DFT results

compound & symmetry & case & observed & theory & remark & result \\
\hline
ordered Cd$_{0.5}$Mg$_{0.25}$Zn$_{0.25}$Te & No. 17 & - & - & PBE+D3 & - & ΔE$_{f}$ -0.46 eV/atom \\
MnFeAs & No. 189 & +3% (10$\bar{1}$0) biaxial strain, out-of-plane dimension fixed & unstrained MnFeAs (Cu2Sb type, P4/nmm): ordered moment = 3.6 μB (for Mn, M(II) site, mainly Mn) & DFT-PBE & - & average DOS within approximately ±0.2 eV of the Fermi level 0.461 states/eV per atom; DOS spin polarization near E$_{F}$ 4.05 %; largest single-site spin moment (m$_{max}$) 3.126 μB; strain-induced change in total energy 24.12 meV per atom; average in-plane stress (tensile positive) 9.033 GPa \\
Pb$_{3}$Cd$_{3}$Sb$_{2}$WO$_{14}$ & No. 150 & - & - & DFT-PBE & - & ΔE$_{f}$ -1.32 eV/atom \\
olivine-type LiCoPO$_{4}$ & - & - & volume = 10.12 Å³/atom (298 K, diffraction) & SevenNet-0 (machine-learned potential) & - & V/N 10.2 Å³/atom \\
ordered W$_{0.5}$Mo$_{0.5}$O$_{3}$ & No. 225 & (001) plane strained biaxially by +3% & - & DFT-PBEsol & - & strain-induced change in total energy 39.31 meV per atom; average in-plane stress (tensile positive) 15.33 GPa \\
ZrWCu$_{6}$ & No. 25 & - & - & MACE-MPA-0 (machine-learned potential) & - & lowest ω$_{opt}$(Γ) (< 0 if imaginary) 95.70 cm-1 \\
ordered Cd$_{0.8}$Hg$_{0.2}$S & No. 8 & - & - & MACE-MPA-0+D3(BJ) (machine-learned potential) & - & shear modulus (VRH average) 12.33 GPa; aggregate Young's modulus Y (VRH) 34.48 GPa \\
SnS & - & freestanding sheet & - & PET-OMat-S (machine-learned potential) & - & average two-dimensional elastic modulus E$_{2D}$ 24.50 N/m \\
SrSnI$_{2}$ & No. 164 & - & - & DFT-PBEsol & - & V/N 37.6 Å³/atom \\
Li$_{3}$TaSe$_{2}$Te$_{2}$ & No. 35 & - & - & DFT-PBEsol & without LO-TO splitting & ω$_{max}$(Γ) 395 cm-1 \\
hexagonal InN & - & uniaxial strain ε = +1.5% along [1$\bar{1}$00] & InN (F-43m): highest zone-centre phonon = 457 cm⁻¹ (film, Raman scattering) & PET-OMat-S (machine-learned potential) & without LO-TO splitting & ω$_{max}$(Γ) 532 cm-1 \\
4H-SnSe$_{2}$ & - & (0001) plane strained biaxially by -3% & unstrained SnSe2 (P-3m1): volume = 25.74 Å³/atom (diffraction) & MACE-MPA-0+D3(BJ) (machine-learned potential) & - & V/N 24.8 Å³/atom \\